## Cl5K2Mn (P4/mmm)
r2SCAN+U results
volume: 29.1 Å^3/atom

## Cs2Cd6O7 (P42/mnm)
r²SCAN results
volume: 16.8 Å^3/atom

## UO3 (Pm-3m)
r2SCAN+U results
volume: 17.8 Å^3/atom
experiment: volume = 17.82 Å³/atom (diffraction)

## Al4Co2Cs3F21 (Cmcm)
r2SCAN+rVV10 results
volume: 13.9 Å^3/atom

## LaN2OTa (Ima2)
HSE results
volume: 13.2 Å^3/atom

## MnNi8Sb (P4/m)
GGA-PBE results
volume: 11.9 Å^3/atom

## Gd2LuFeO6 (Cmc21)
r²SCAN results
volume: 13.4 Å^3/atom

## AsScZr (I4/mmm)
r²SCAN results
volume: 19.9 Å^3/atom

## Fe2K6O5 (Cm)
r²SCAN results
volume: 19.8 Å^3/atom

## gamma-CuI
HSE06+D3 results
volume: 26.5 Å^3/atom
experiment: volume = 29.08 Å³/atom (diffraction)

## ordered Cs0.75Li0.25Pb (Cmcm)
r²SCAN results
volume: 43.1 Å^3/atom

## RhZr3 (I-42m)
r²SCAN results
volume: 20.6 Å^3/atom

## Ge2N2S (Cmc2_1)
HSE results
volume: 15.8 Å^3/atom

## AgScSe2 (P-3m1)
r2SCAN+rVV10 results
volume: 21.4 Å^3/atom

## AcCl6Y (P-6)
r2SCAN+rVV10 results
volume: 26.0 Å^3/atom

## B2HfMnO6 (R-3)
r2SCAN+U results
volume: 10.3 Å^3/atom

## In2MgPt (Cmcm)
r²SCAN results
volume: 20.7 Å^3/atom

## Al2Mg5O8 (R3m)
r2SCANh results
volume: 9.3 Å^3/atom

## La2ZnRhO6 (P21/c)
GGA-PBE results
volume: 12.8 Å^3/atom
experiment: volume = 12.50 Å³/atom (diffraction)

## Cl8F55ISn16 (Pm)
r2SCAN+rVV10 results
volume: 16.9 Å^3/atom

## Ga3Sc3Zr2 (P6_3/mcm)
r²SCAN results
volume: 20.9 Å^3/atom

## half-Heusler CdLiSb
r2SCAN+rVV10 results
volume: 24.5 Å^3/atom

## CaNNi (P4_2/mmc)
GGA-PBE results
volume: 14.9 Å^3/atom
experiment: volume = 14.98 Å³/atom (diffraction)

## IInSe (R3m)
r²SCAN results
volume: 35.8 Å^3/atom
experiment: IInSe (I41/a): volume = 36.45 Å³/atom (diffraction)

## Dy5Tl4 (P63/mcm)
GGA-PBE results
volume: 28.1 Å^3/atom

## LaMnO3 (Pnma)
PBE+U results
volume: 12.8 Å^3/atom
experiment: volume = 12.14 Å³/atom (diffraction)

## MgO6V2 (I4_122)
r²SCAN results
volume: 35.8 Å^3/atom
experiment: MgO6V2 (C2/m): volume = 11.28 Å³/atom (diffraction)

## HfTi2O6 (P42/mnm)
r2SCAN+rVV10 results
volume: 11.0 Å^3/atom

## NaNb2O4 (Pmm2)
r²SCAN results
volume: 12.7 Å^3/atom

## FO6U3 (P2_1/m)
r²SCAN results
volume: 12.4 Å^3/atom

## ordered K0.5Na0.5C (Pnma)
r²SCAN results
volume: 19.1 Å^3/atom

## EuF4Zn (I4_1/a)
r²SCAN results
volume: 14.4 Å^3/atom